Computed values

With GFN1-xTB (tight binding), we obtain for In₅AlP₆ (space group P-4m2) (+1.2% [001] uniaxial strain) a volume of 25.7 Å³ per atom. Calculations on B2 RuHf (space group Pm-3m) with DFT (PBEsol) yield a volume of 16.4 Å³ per atom. In experiments on RuHf (Pm-3m), the volume is 16.90 Å³/atom (diffraction). With PBE+D3(BJ), we obtain for ordered Al₂Se₁.₅Te₁.₅ (space group P2/m) a volume of 23.8 Å³ per atom. With DFT (PBE), we obtain for fcc palladium a volume of 15.3 Å³ per atom. In experiments on it, the volume is 14.75 Å³/atom (diffraction). With PET-OMAD-S (machine-learned potential), we obtain for TiTaSiGe (space group Pmm2) (-0.8% (010) biaxial strain) a volume of 15.5 Å³ per atom. Calculations on InBN₂ (space group R3m) with DFT (PBEsol) yield a volume of 10.4 Å³ per atom. With DFT-LDA, we obtain for WAs2 (space group P6222) a volume of 15.7 Å³ per atom. With DFT-LDA, we obtain for Sb4SeTe5 (space group R-3m) (-1.5% biaxial strain in the (001) plane) a volume of 30.0 Å³ per atom. With rigid-ion Morse (force field), we obtain for MgNiFe₄O₈ (space group R3m) a volume of 10.1 Å³ per atom. Calculations on TiNbCl₆ (space group Fm-3m) (P = 2 GPa) with PET-OMAD-S (machine-learned potential) yield a volume of 26.2 Å³ per atom. With optB88-vdW, we obtain for Sr₂ZrTiO₆ (space group P4/mcc) (+2% (001) biaxial strain) a volume of 13.6 Å³ per atom. With DFT (PBEsol), we obtain for Ti₃C₂ MXene (space group P6₃/mmc) (P = 2 GPa) a volume of 11.8 Å³ per atom. With optB88-vdW, we obtain for CdZn₂O₃ (space group P6₃mc) a volume of 13.5 Å³ per atom. Calculations on SnGeSi2O8 (space group C2) (-3% biaxial strain in the (001) plane) with rigid-ion Morse (force field) yield a volume of 17.6 Å³ per atom. Calculations on wurtzite indium monophosphide (space group P6₃mc) with LAK yield a volume of 26.7 Å³ per atom. Experiment gives InP (F-43m) a volume of 25.27 Å³/atom (diffraction). With PET-OMAD-S (machine-learned potential), we obtain for MgPbO2 (space group Amm2) (-0.5% biaxial strain in the (010) plane) a volume of 14.1 Å³ per atom. Calculations on PbCaTi₂O₆ (space group P4/mmm) (P = 8 GPa) with DFT (PBEsol) yield a volume of 11.2 Å³ per atom. With DFT (PBE), we obtain for MnFePtCo (space group P4mm) a volume of 13.2 Å³ per atom. Calculations on CoAg₂Cu (space group P2/m) with DFT (PBEsol) yield a volume of 13.9 Å³ per atom. Calculations on KScTi₂O₆ (space group I-42m) (P = 3 GPa) with CHGNet 0.3.0 (machine-learned potential) yield a volume of 11.1 Å³ per atom. Calculations on hexagonal tungsten silicide (space group P6₂22) (-4.5% (0001) biaxial strain) with DFT (PBEsol) yield a volume of 12.6 Å³ per atom. Experimentally, unstrained WSi2 (I4/mmm) has a volume of 13.48 Å³/atom (diffraction). Calculations on MgSnO₂ (space group Pm) with PBE+D3(BJ) yield a volume of 17.0 Å³ per atom. Calculations on CuAu-ordered In₀.₅Ga₀.₅P with DFT (PBEsol) yield a volume of 22.6 Å³ per atom. Calculations on Ni₂AsBr (space group P-4m2) (+3.6% [100] uniaxial strain) with AM05+U yield a volume of 18.0 Å³ per atom. With DFT (PBE), we obtain for ZrTa₂NbN₄ (space group P3m1) a volume of 13.6 Å³ per atom. With DFT (PBE), we obtain for ScTaV4 (space group F-43m) a volume of 15.9 Å³ per atom. Calculations on ZnGeTi₂O₆ (space group R3) with DFT (PBE) yield a volume of 11.4 Å³ per atom. Calculations on SrCaZr₂O₆ (space group Imm2) (P = 10 GPa) with DFT-LDA yield a volume of 12.4 Å³ per atom. Calculations on In2Ga2AlAs5 (space group R3m) (+1% uniaxial strain along [1-100]) with DFT (PBE) yield a volume of 26.1 Å³ per atom. Calculations on Mn₅C₂ (space group C2/c) (-1.5% (001) biaxial strain) with DFT (PBEsol) yield a volume of 8.6 Å³ per atom. Experimentally, unstrained Mn5C2 (C2/c) has a volume of 9.66 Å³/atom (298 K, diffraction). With r2SCAN meta-GGA, we obtain for In2NP (space group Pmc21) a volume of 20.2 Å³ per atom. Calculations on CdSiN₂ (space group P-6m2) with DFT (PBE) yield a volume of 13.1 Å³ per atom.